DFT (PBE) run on tetragonal HfZr3O8 (P-4m2, #115), -4.5% equibiaxial strain in (001) (remark: doubtful) finished: electron effective mass = 1.87 m0
DFT (PBE) run on zinc-blende HgS finished: Hill shear modulus = 15.35 GPa, isotropic Young's modulus in the Voigt–Reuss–Hill (VRH) scheme = 41.81 GPa, second-order elastic constant C11 = 61.23 GPa, second-order elastic constant C12 = 45.31 GPa, second-order elastic constant C44 = 23.78 GPa, Voigt-Reuss-Hill Poisson ratio ν_VRH = 0.362 [experiment: C11 = 81.3 GPa (cubic), C12 = 62.2 GPa (β, 300 K), C44 = 26.4 GPa (cubic)]
PBE+D3(BJ) run on tetragonal Ca6SnGeO2 (P4/mmm, #123) (remark: doubtful) finished: Hill shear modulus = 50.39 GPa, isotropic Young's modulus in the Voigt–Reuss–Hill (VRH) scheme = 118.7 GPa, second-order elastic constant C11 = 131.4 GPa, second-order elastic constant C12 = 22.56 GPa, second-order elastic constant C13 = 30.37 GPa, second-order elastic constant C33 = 124.0 GPa
PBE+D3(BJ) run on Zr2S3Se (P3m1) finished: second-order elastic constant C33 = 48.82 GPa, second-order elastic constant C44 = 13.58 GPa, harmonic mean of the directional hole effective masses = 0.295 m0
DFT (PBE) run on rock-salt SrSe (Fm-3m, #225) finished: ε(0) = 11.9 [experiment: static permittivity = 8.5]
r2SCAN meta-GGA run on tetragonal Sr3ZrHf2O9 (P4/mmm, #123) finished: lattice constant a = 4.120 Å, c lattice constant = 12.36 Å, theoretical density = 6.764 g cm⁻³, average distance from each atom to its closest neighbor = 2.226 Å, smallest first-neighbour distance of strontium = 2.906 Å, maximum first-shell bond length around strontium = 2.928 Å
DFT (PBE) run on monoclinic SnGeO4 (P2_1/c, #14), -0.75% equibiaxial strain in (100) finished: lattice constant a = 5.557 Å, unit cell dimension b = 4.658 Å, c lattice constant = 5.514 Å, theoretical density = 6.413 g cm⁻³, average distance from each atom to its closest neighbor = 1.935 Å, smallest first-neighbour distance of germanium = 1.891 Å
DFT (PBEsol) run on rhombohedral InGa2AlSb4 (R3m, #160) finished: formation energy from the elements = -0.09 eV atom⁻¹
CHGNet 0.3.0 (machine-learned potential) run on calcite-type AlBO3 (R-3c, #167) finished: softest optical mode frequency at q = 0 (negative if unstable) = 251.7 cm-1
DFT (PBE) run on tetragonal Sr2MgWO6 (I4/m, #87), (001) biaxial strain, ε_∥ = -3%, ε_⊥ = 0 (remark: without LO-TO splitting) finished: highest Γ-point phonon frequency = 861 cm-1 [experiment: unstrained Sr2MgWO6 (I4/m): highest zone-centre phonon = 857 cm⁻¹ (powder, Raman)]
RPBE run on trigonal Ge2SbGaTe5 (P3m1, #156), +2.4% equibiaxial strain in (0001) (remark: doubtful) finished: density of states N(E) averaged over approximately E_F ± 0.2 eV = 0.184 states/eV per atom
SevenNet-l3i5 (machine-learned potential) run on orthorhombic KLaTi2O6 (Pmm2, #25) finished: mean atomic volume = 12.3 Å^3/atom
DFT (PBE) run on monoclinic ScInGa2O6 (Cm, #8), +2% equibiaxial strain in (001) finished: maximum first-shell bond length around oxygen = 2.271 Å, out-of-plane strain ε_⊥ for the (001) orientation = -1.552 %
DFT (PBEsol) run on 3C-SiC (F-43m, #216), uniaxially strained by +0.75% along [110] finished: mean atomic volume = 10.4 Å^3/atom [experiment: unstrained SiC (F-43m): volume = 10.35 Å³/atom (diffraction)]
DFT (PBE) run on cubic Sc3LuN (Pm-3m, #221) finished: density of states N(E) averaged over approximately E_F ± 0.2 eV = 1.641 states/eV per atom
DFT (PBEsol) run on Hf2ZrS2Se4, 2D slab, uniaxially strained in-plane by +0.75%, normal to a shortest lattice vector finished: harmonic mean of the directional hole effective masses = 0.190 m0, energy relative to the unstrained structure = 0.473 meV/atom, in-plane uniaxial stress (+ tensile, − compressive) = 0.514 N/m